HSE06 gives SiGe7 (space group P3m1) a calculated smallest direct gap of 0.539 eV.
B3LYP predicts that TiHfSi2C4 (space group P3m1, #156) (-1.5% biaxial strain in the (0001) plane) has a calculated smallest direct gap of 2.299 eV.
HSE06@PBE predicts that a two-dimensional crystal of MoS2 has a calculated smallest direct gap of 2.386 eV.
PBE0@PBE gives CaMgF4 (space group P4/mmm) (+1% biaxial strain in the (100) plane) a calculated smallest direct gap of 9.158 eV.
optB88-vdW gives ScGaO3 (space group R3, #146) a calculated smallest direct gap of 3.631 eV.
HSE06@PBE gives HfSn2GeN4 (space group Cm, #8) (+3.6% shear strain between [100] and [010]) a calculated smallest direct gap of 2.314 eV.
HSE06@PBE predicts that PdK2Cl4 (space group P4/mmm, #123) (+1.5% biaxial strain in the (001) plane) has a calculated smallest direct gap of 3.093 eV. When unstrained PdK2Cl4 (P4/mmm) is measured, the optical gap is 1.83 eV (single crystal, 8 K, optical absorption).
SCAN gives Al3In2P2As3 (space group R3m, #160) (-1.5% biaxial strain in the (11-20) plane) a calculated smallest direct gap of 1.363 eV.
HSE06 gives KLaTiO4 (space group P4/nmm) (-0.8% biaxial strain in the (001) plane) a calculated smallest direct gap of 4.242 eV. As measured, unstrained KLaTiO4 (P4/nmm) has a band gap of 4.09 eV (powder).
PBE predicts that SnO2 (space group Cc) has a calculated smallest direct gap of 2.192 eV. Experiment gives SnO2 (rutile, P42/mnm) a band gap of 3.7 eV.
AM05 gives Ta2LiRbO6 (space group Fm-3m, #225) (at 2.5 GPa) a calculated smallest direct gap of 2.082 eV.
HSE06@PBE gives HfSSe (space group R3m, #160) a calculated smallest direct gap of 1.890 eV.